DFT results

- ordered Sn0.5Ge0.5Se2 (space group P-3m1, #164), -1.2% uniaxial deformation along [0001]: r²SCAN+D3(BJ) volume per atom 24 Å3/atom
- WMoO6 (space group Pmm2): DFT-LDA calculated bandgap 0.1 eV
- CaMnSe2 (space group I41/amd, #141): r²SCAN+rVV10 (remark: doubtful: it includes the strain energy of another functional's geometry) enthalpy of formation -1.6 eV atom⁻¹
- GeSiCSn (space group Pmm2, #25): r²SCAN+rVV10 electronic density of states near the Fermi level (within about 0.2 eV) 0.269 states/eV per atom
- Ca3MgF8 (space group Cmmm, #65), ε_biax = -2% in the (010) plane: DFT (PBE) energy relative to the unstrained structure 7.219 meV per atom, average in-plane stress (σxx + σyy)/2 (tensile > 0) -4.052 GPa
- Si2CGe (space group P3m1, #156), ε_biax = -1% in the (0001) plane: DFT-LDA electronic density of states near the Fermi level (within about 0.4 eV) 0.247 states/eV per atom
- PbZnTe2 (space group R-3m, #166): PET-OMAD-S (machine-learned potential) softest optical mode frequency at q = 0 (negative if unstable) 30.86 cm^-1
- LaTaO4 (space group Cmmm, #65): DFT (PBEsol) directionally averaged hole effective mass (harmonic mean) 1.300 m_e
- ordered Sn0.25Si0.25Ge0.5 (space group I-42d, #122), +1% uniaxial deformation along [001]: B3PW91 calculated bandgap 1.1 eV
- ordered W0.5Mo0.5S2, two-dimensional crystal, uniaxial strain εyy = +3%, y in-plane and ⊥ shortest lattice vector: DFT (PBEsol) electron affinity χ 4.2 eV
- SbTaO4 (space group Cmmm, #65): DFT (PBEsol) volume per atom 13 Å3/atom; vs observed: SbTaO4 (Pnna): volume 13.37 Å³/atom (diffraction)
- Zn3SeTe2 (space group Cmc21, #36), ε_biax = +3% in the (001) plane: DFT (PBE) longest Te–neighbour distance in the first coordination sphere 2.721 Å, strain perpendicular to the (001) plane -1.502 %